Calculated properties

| crystal | symmetry | system | functional | remark | result | measured |
|---|---|---|---|---|---|---|
| ordered ZnSn0.5Si0.5As2 | I-4 | - | HSE06 | - | formation energy per atom -0.26 eV atom⁻¹ | - |
| Mg2Zr | C2/m | (001) surface | r²SCAN | - | WF 3.70 eV | - |
| Mg3SeTe2 | Cc | - | r2SCAN+rVV10 | - | donor level depth E_C − E_D (hydrogenic model) 58.7 meV; donor Bohr radius 17.2 Å; static permittivity ε_s in the screened Coulomb potential of a point charge 7.1 | - |
| BaLaBi2S6 | P21/c | - | r2SCAN+rVV10 | - | compression modulus 54 GPa | - |
| Sn3Sb4 | R-3m | - | r2SCAN+rVV10 | - | ρ_calc 6.87 g/cc; energy above the lowest-energy combination of other phases 16 meV atom⁻¹; cohesive energy E_c 3.08 eV atom⁻¹; DOS at the Fermi level 0.35 per eV per atom | - |
| Ge3NaSbTe5 | R3m | - | r2SCAN+rVV10 | - | magnetization M 0.00 μ_B/atom | - |
| Ni3S8 | R-3 | - | r2SCAN+rVV10 | - | ρ_calc 4.10 g/cc; energy above the lowest-energy combination of other phases 46 meV atom⁻¹; cohesive energy E_c 3.91 eV atom⁻¹; DOS at the Fermi level 0.32 per eV per atom | - |
| BiGa2P(110) slab | I-42d | - | r2SCAN+rVV10 | - | γ_surf 0.70 J m⁻² | - |
| Au2Gd | I4/mmm | - | r²SCAN | - | modulus of rigidity (G) 33 GPa; Young's modulus 90 GPa | - |
| Cs3Hg4(101) slab | C2/m | - | r2SCAN+rVV10 | - | γ_surf 0.28 J m⁻² | - |
| Ag2CuPS4 | I-4 | - | an optimally tuned hybrid (PBE-based) | - | optimally tuned α_SR 26.4 %; Wannier function spread (tuning orbital) 3.62 Å² | - |
| Cu3Au-type Ir3Zr | - | - | r²SCAN | - | compression modulus 290 GPa | - |
| Co2CrTi3 | P-3m1 | - | r²SCAN | - | ρ_calc 6.45 g/cc; energy above the lowest-energy combination of other phases 73 meV atom⁻¹; cohesive energy E_c 4.70 eV atom⁻¹; DOS at the Fermi level 0.86 per eV per atom | - |
| CrN2 | P63/mmc | interstitial B | r²SCAN | with the framework broken | B binding energy (one added atom) -4.32 eV | - |
| BiTe3Y | R3m | - | HSE06 with spin-orbit coupling | - | offset of the lowest direct bandgap above the fundamental bandgap (HSE06 hybrid functional with spin–orbit interaction) 0.00 eV; E_g(HSE06) − E_g(HSE06+SOC) 1.28 eV | - |
| Au3CsS2 | P-3m1 | - | r²SCAN | - | formation energy per atom -0.57 eV atom⁻¹ | - |
| ordered TaTe0.5S1.5 | P3m1 | - | r²SCAN | - | compression modulus 36 GPa | - |
| Hf2Nd2O7 pyrochlore | - | - | HSE06 | 4f levels left out | theoretical bandgap 5.51 eV | band gap = 5.0 eV (single crystal, ultraviolet absorption) |
| CrLuMgS4 | Imma | - | HSE06 | - | theoretical smallest direct gap 2.59 eV | - |
| Ag18Bi5Se18Ta | P1 | - | r2SCAN+rVV10 | - | ρ_calc 7.70 g/cc; energy above the lowest-energy combination of other phases 88 meV atom⁻¹; cohesive energy E_c 3.21 eV atom⁻¹ | - |
| N11Si6Y3 | P4bm | Cl_{i} | the study of a defect (r2SCAN, against HSE06's band edges, with one trapped carrier's self-interaction removed) | - | defect formation energy at mid-gap under the most favorable growth conditions 2.98 eV; ΔE_f of the interstitial (E_F at mid-gap, μ of the pure element) 0.54 eV | - |
| Al31Bi16FeSb16 | C2 | - | HSE06 | - | theoretical bandgap 0.77 eV | - |
| IrZnZr2(10-1) slab | P21/m | - | r²SCAN | - | γ_surf 1.49 J m⁻² | - |
| cubic O3Sc2 | - | F_{O} | the study of a defect in HSE06 (with r2SCAN's lattice and size correction) | - | donor ionisation energy E_C − E_D calculated with HSE06 0.34 eV; E_A − E_VBM of the defect (HSE06) 5.58 eV; depth of the deepest CTL from the closest band edge (HSE06 hybrid functional) 0.34 eV | - |
| SSe2Zn3 | Cc | - | r²SCAN | - | ρ_calc 4.94 g/cc; energy above the lowest-energy combination of other phases 5 meV atom⁻¹; cohesive energy E_c 2.96 eV atom⁻¹ | - |
| Si3Y2Zn | Imm2 | - | r²SCAN | - | average energy of a set of vacancies 1.02 eV | - |
| Gd3N2Se | P-3m1 | - | r²SCAN | the magnetic order is undecided | maximum local magnetic moment 7.00 μB; μ_0M 0.00 T; abs(P(E_F)) 0.00 %; FM stabilisation energy against the most favourable competing order -2 meV per magnetic atom | - |
| rhombohedral YOF | R-3m | - | r²SCAN | - | compression modulus 146 GPa | - |
| As3CaFe4 | Pnma | - | r²SCAN | - | formation energy per atom -0.39 eV atom⁻¹ | - |
| AlBr48Sb15(001) slab | Cm | - | r2SCAN+rVV10 | - | γ_surf 0.14 J m⁻² | - |
| LiNb3O8 | P21/c | Na_{i} | the study of a defect in DD-RSH-CAM (with r2SCAN's lattice and size correction) | - | donor level below the CBM (DD-RSH-CAM) 0.94 eV; depth of the deepest CTL from the closest band edge (DD-RSH-CAM functional) 0.94 eV | - |
| AgCuS | Pnma | - | r²SCAN | - | ρ_calc 6.33 g/cc; energy above the lowest-energy combination of other phases 16 meV atom⁻¹; cohesive energy E_c 3.41 eV atom⁻¹ | AgCuS (stromeyerite, Cmcm): density = 6.26 g/cm³ |